Calculated properties

| Crystal | Space group | System | Functional | Remark | Heat of formation [eV atom⁻¹] | lab value |
|---|---|---|---|---|---|---|
| Al1 Ga2 In1 Sb4 | P222 | - | DFT (LDA) | doubtful: it includes the strain energy of another functional's geometry | 0.01 | - |
| GaBi | R-3m | - | DFT (LDA) | - | 0.18 | - |
| Cu2CoSnS4 | Fmm2 | - | DFT-PBEsol | - | -0.35 | - |
| Cd1 Te1 | - | - | DFT (LDA) | - | -0.28 | formation enthalpy = -100 kJ/mol, or -0.52 eV/atom (β) |
| Ga4 N1 | P-43m | - | DFT-PBE | doubtful: it includes the strain energy of another functional's geometry | 0.28 | - |
| As3 Cr2 Hg4 I3 | Pm | FM spin arrangement | DFT (LDA) | - | -0.02 | - |
| LiVNbO4 | P4322 | - | DFT-PBEsol | not the ground state | -2.32 | - |
| Nb2 W3 | Fmmm | - | DFT-PBEsol | - | -0.05 | - |
| Cu1 S3 Sc3 Te2 | P-62m | - | PET-OMAD-S (machine-learned potential) | - | -1.00 | - |
| Hf1 O4 Si1 | P-3m1 | - | DFT-PBE | - | -2.93 | Hf1 O4 Si1 (hafnon (zircon structure), I41/amd): formation enthalpy = -2050.6 kJ/mol, or -3.5422 eV/atom (298 K, drop solution calorimetry) |
| GeZrO4 | P21/m | - | DFT-PBE | - | -2.43 | - |
| ordered Ta0.75Nb0.25S2 | Pmm2 | - | PBE+D3(BJ) | - | -1.19 | - |
| Hf1 Si4 Ta1 Ti2 | Pm | - | PET-OMAD-S (machine-learned potential) | - | -0.79 | - |
| B4 Co4 Gd1 Y1 | P4/mmm | - | PBE+U | - | -0.55 | - |
| ordered InTe0.5Se0.5 | R3m | - | RPBE+D3 | - | -0.45 | - |
| ordered GaSb0.25As0.75 | P-43m | - | DFT-PBEsol | - | -0.24 | - |
| Cl1 N1 Na1 Nb1 | P-6m2 | - | MACE-MPA-0 (machine-learned potential) | - | -0.65 | - |
| InGa4N5 | Imm2 | - | SevenNet-l3i5 (machine-learned potential) | - | -0.36 | - |
| S5 Se1 Sn2 Zr1 | P3m1 | - | PBE+D3(BJ) | - | -0.89 | - |
| Ca1 O4 Sr1 V1 | I4mm | - | DFT (LDA) | doubtful: it includes the strain energy of another functional's geometry | -3.30 | - |
| Cu1 In1 Sb2 Zn1 | Pmmm | - | DFT-PBEsol | doubtful: it includes the strain energy of another functional's geometry | 0.19 | - |
| N4 Nb1 Ti1 V2 | P3m1 | - | DFT-PBEsol | - | -1.33 | - |
| B6 C6 Ca1 Lu1 | R3m | - | DFT-PBEsol | - | -0.04 | - |
| Na6SnWO8 | P2 | - | optB88-vdW | doubtful: it includes the strain energy of another functional's geometry | -2.10 | - |
| Al1 Bi1 K1 O6 Ta1 | P4mm | - | MACE-MPA-0 (machine-learned potential) | - | -2.49 | - |
| ordered InAs0.5Sb0.5 | P-4m2 | - | PET-MAD-S 1.6 (machine-learned potential) | - | 0.00 | - |
| MgAlCH | P4/mmm | - | DFT-PBE | - | 0.12 | - |
| BiSbBr6 | - | sheet | DFT-r2SCAN | doubtful: it includes the strain energy of another functional's geometry | -0.88 | - |
| Bi2 Cl1 O4 Pr1 | P4/mmm | - | DFT-r2SCAN | doubtful: it includes the strain energy of another functional's geometry | -2.24 | - |
| O6 Sr1 V2 Y1 | Pmn21 | - | PBE+U | - | -3.07 | - |
| CaSi | F-43m | - | PBE+D3(BJ) | - | 0.88 | CaSi (Cmcm): formation enthalpy = -99.21 kJ/mol (powder, 298 K, Knudsen effusion mass spectrometry and microbalance) |
| Al1 N1 | - | - | PBE+D3(BJ) | doubtful: it includes the strain energy of another functional's geometry | -1.50 | formation enthalpy = -318 kJ/mol (298.15 K) |